Computed values

When TlGeVCl6 (P312) is calculated with PBEsol+DMFT, the largest local d moment surviving at long times in the paramagnet is 2.023 μB and the largest instantaneous d-shell magnetic moment is 2.240 μB. When C_O (next to 1 Ir) in Ba2IrO4 (I4/mmm) (1 out of 20) is calculated with HSE06 hybrid DFT, the energy of substitution is 5.27 eV. When neutral Vac_P (9-fold site) in HfV6P4 (P-6m2) (periodic cell with 33 atoms) is calculated with r2SCAN meta-GGA, the avg. 1NN radial relaxation around the defect (+ outward, − inward) is -0.120 Å and the largest atomic shift in the host crystal is 0.182 Å. We ran HSE06 hybrid DFT on Br_O in zircon-type GdVO4 (1 out of 24) and found that its calculated electronic gap between occupied and empty levels is 2.462 eV, its net μ_spin per cell is 43 μB and its largest single-site spin moment (m_max) is 6.946 μB. When V2MoTe6 (C2/m) is calculated with PBEsol+DMFT, the largest local d moment surviving at long times in the paramagnet is 0.298 μB, the largest instantaneous d-shell magnetic moment is 1.933 μB and the quasiparticle mass enhancement is 1.238. We ran GGA-PBEsol on the (001) surface plane of CrNiP (Pnma) (10.0 Å slab) (remark: not the ground state; doubtful) and found that its work function is 4.40 eV. When Ir6SnGe2B6 (Fmmm) is calculated with GGA-PBEsol, the formation energy per atom is -0.13 eV/atom. We ran HSE06 hybrid DFT on ilmenite NiTiO3 (remark: not the ground state) and found that its calculated largest spacing between adjacent energy levels near the Fermi level is 3.938 eV, its calculated electronic gap between occupied and empty levels is 3.938 eV and its largest single-site spin moment (m_max) is 1.713 μB. As measured, it has an ordered moment of 2.25 μB (for Ni). When Fe_Ir in CaIr2Ge2 (I4/mmm) (1 out of 10) is calculated with HSE06 hybrid DFT, the DOS near E_F (about ±0.4 eV) is 0.237 states/eV per atom. When a sheet of InGaSSe (Cm) (2 layers) is calculated with r²SCAN+D3(BJ) (remark: doubtful), the ionization potential (IP) is 5.70 eV. We ran HSE06 hybrid DFT on In_V in NbVO5 (Pnma) (1 out of 4) (remark: doubtful) and found that its net μ_spin per cell is 2 μB. When CaGa2P2O7 (R32) is calculated with LMBJ, the calculated energy gap is 5.64 eV.